Calculated properties

Task: estimate the r2SCAN+D3(BJ) result for HfMoO8TiZr (#16) (+0.8% [010] uniaxial strain).
Answer: volume 11 Å³ per atom

Task: estimate the LDA result for Ca2H2O3 (#164).
Answer: volume 11 Å³ per atom

When unstrained HfO4Si (I41/amd) is measured, the volume is 10.73 Å³/atom (diffraction).
Q: What does HSE06 give for zircon-type HfO4Si ((001)-plane biaxial strain: +1%)?
A: The volume is 11 Å³ per atom.

Task: estimate the PBEsol result for Nb2MoCo (P4/mmm).
Answer: volume 15 Å³ per atom

Q: What does r2SCAN give for In4NP2Sb (#156) (P3m1 atomic arrangement with 20% mixed pairs)?
A: The volume is 25 Å³ per atom.

Q: What does MACE-MPA-0+D3(BJ) (machine-learned potential) give for KLiMg3O4 (Cm)?
A: The volume is 12 Å³ per atom.

Task: estimate the r2SCAN result for AuEu6Pt2 (#162).
Answer: volume 35 Å³ per atom

Task: estimate the PET-OMat-S (machine-learned potential) result for CoMnNi4 (#6).
Answer: volume 11 Å³ per atom

Task: estimate the r2SCAN result for GeHfSiTi (#11) ((001)-plane biaxial strain: +1.6%).
Answer: volume 17 Å³ per atom

Task: estimate the PET-OMat-S (machine-learned potential) result for Co4PtPd2Ni3 (P4mm) (at 20 GPa).
Answer: volume 11 Å³ per atom

Q: What does SevenNet-l3i5 (machine-learned potential) give for Hf2P3Ta (#71) (P = 3 GPa)?
A: The volume is 17 Å³ per atom.

Task: estimate the PBEsol result for Sn4S3Te (Cmmm) (at 4 GPa).
Answer: volume 24 Å³ per atom

Q: What does r2SCAN give for AgCrI6Rb2 (#164)?
A: The volume is 40 Å³ per atom.

Task: estimate the rVV10 result for Zr2TiS2Se4 (P3m1) (-1% biaxial strain in the (0001) plane).
Answer: volume 24 Å³ per atom

In experiments on unstrained AgAlO2 (P63/mmc), the volume is 11.09 Å³/atom (diffraction).
Q: What does HSE06 give for delafossite AgAlO2 (#166) (+0.75% [11-20] uniaxial strain)?
A: The volume is 11 Å³ per atom.

Task: estimate the r2SCAN+rVV10 result for Ni2Se3 (#148).
Answer: volume 17 Å³ per atom